Computed values

compound & space group & system & theory & remark & result & measured \\
\hline
Ti$_2$W$_3$ & R-3m & - & r²SCAN & - & phonon-limited in-plane resistivity ρ$_{ab}$ at 300 K 28.66 uOhm cm; e-ph resistivity at 300 K (I ∥ c) 26.89 uOhm cm; λ$_{ep}$ 0.614; mean free path of electrons at 300 K 3.377 nm & - \\
W3Ge & Pm-3n & - & GGA-PBEsol & - & formation energy 0.11 eV atom⁻¹ & - \\
MgTiZn & P4/nmm & - & MACE-MPA-0 (machine-learned potential) & doubtful: it relaxed to a cell whose proportions differ from the given one's by over 8% & bulk modulus B$_0$ 65 GPa & - \\
rock-salt CdS & Fm-3m & +1% uniaxial strain along [110], other dimensions held & GGA-PBEsol & doubtful: the gap is so narrow that the bands may be crossed or inverted & calculated band gap 0.05 eV & unstrained CdS (P63mc): band gap = 2.5 eV \\
KO$_2$Tl & P-3m1 & - & GGA-PBEsol & - & min. optical phonon freq. at Γ (imag. as negative) 68.73 cm-1 & - \\
PbSn & R-3m & - & DFT-LDA & - & volume per atom 35.1 Å³/atom & - \\
AlKO$_2$ & Pna2$_1$ & - & GGA-PBEsol & - & calculated minimum vertical band gap 3.941 eV & - \\
Sr2Sb5As & Cm & - & r²SCAN & - & mean bond length at the Sb site for 2-fold coordination 2.775 Å; mean bond length at the As site for 2-fold coordination 2.645 Å & - \\
PdRh$_2$ & Immm & - & MS2 & - & electronic density of states near the Fermi level (within about 0.2 eV) 1.605 states/eV per atom; ⟨v$_F$⟩ 3.265 10⁵ m/s & - \\
ordered Cs$_{0.5}$K$_{1.5}$S & P-4m2 & - & DFT-LDA & doubtful: it includes the strain energy of another functional's geometry & formation energy -1.14 eV atom⁻¹ & - \\
CsF$_6$KZr & P312 & -3% biaxial strain in the (10-10) plane & r²SCAN & - & volume per atom 22.4 Å³/atom & - \\
FrCdICl$_2$ & P4/mmm & - & GGA-PBEsol & - & volume per atom 32.8 Å³/atom & - \\
Zr6Ga2FeN3 & C2/m & - & optB86b-vdW & - & electronic density of states near the Fermi level (within about 0.4 eV) 0.502 states/eV per atom; near-E$_F$ spin polarization -1.75 %; max. atomic spin moment m$_s$ 2.360 Bohr magnetons & - \\
RbAu3Te2 & P-3m1 & - & PBEsol+D3(BJ) & doubtful: it relaxed to a cell whose proportions differ from the given one's by over 8%; without LO-TO splitting & highest phonon wavenumber at q = 0 (without LO–TO splitting) 211 cm-1 & - \\
AsHMgSr & P3m1 & - & GW (G0W0 from HSE06) & - & calculated minimum vertical band gap 3.559 eV & - \\
Cd$_2$ClI$_5$Mn & Cm & +1.5% uniaxial strain along [100] & r2SCAN+rVV10 & - & magnetic moment per atom 0.56 Bohr magnetons per atom & - \\
AgCl$_6$Cs$_2$Rh & P-3m1 & +2% biaxial strain in the (10-10) plane, other dimensions held & GGA-PBEsol & - & min. optical phonon freq. at Γ (imag. as negative) 41.90 cm-1; ⟨ε$_∞$⟩ 3.279; long-wavelength index of refraction (isotropic average) 1.811 & - \\
O$_5$RbSr$_2$Ta & Immm & - & GGA-PBEsol & - & θ$_D$^el 393.3 K & - \\
AlH$_6$NaSr & F-43m & +1.5% shear strain between [001] and [110] & r²SCAN & - & average nearest-neighbor distance 1.925 Å; smallest first-neighbour distance of sodium 2.599 Å; maximum first-shell Na–neighbour separation r$_{max}$ 2.634 Å & - \\
ordered In$_{0.8}$Al$_{0.2}$As$_{0.6}$Sb$_{0.4}$ & Imm2 & - & r2SCAN+SOC & doubtful: it includes the strain energy of another functional's geometry & formation energy -0.33 eV atom⁻¹ & - \\
AsCa$_2$Ni$_3$ & R-3m & - & SevenNet-l3i5 (machine-learned potential) & - & C$_{44}$ 35.04 GPa; Poisson's ratio from the Hill-averaged bulk and shear moduli 0.317; longitudinal sound velocity v$_l$ (polycrystalline) 5.259 km s⁻¹; v$_t$ (polycrystal) 2.724 km s⁻¹; θ$_D$^el 360.3 K & - \\
CrMn$_2$Sn & F-43m & - & GGA-PBEsol & doubtful & bulk modulus B$_0$ 159 GPa & - \\
MoO$_6$Ra$_2$Y & Fm-3m & -0.75% biaxial strain in the (001) plane & r²SCAN & - & electronic density of states near the Fermi level (within about 0.2 eV) 0.386 states/eV per atom; ΔE vs. the undeformed cell 1.695 meV per atom; average in-plane stress (tensile positive) -2.443 GPa & - \\
As$_4$O$_3$Rh$_4$S & Cm & - & GGA-PBEsol & - & bulk modulus B$_0$ 155 GPa & - \\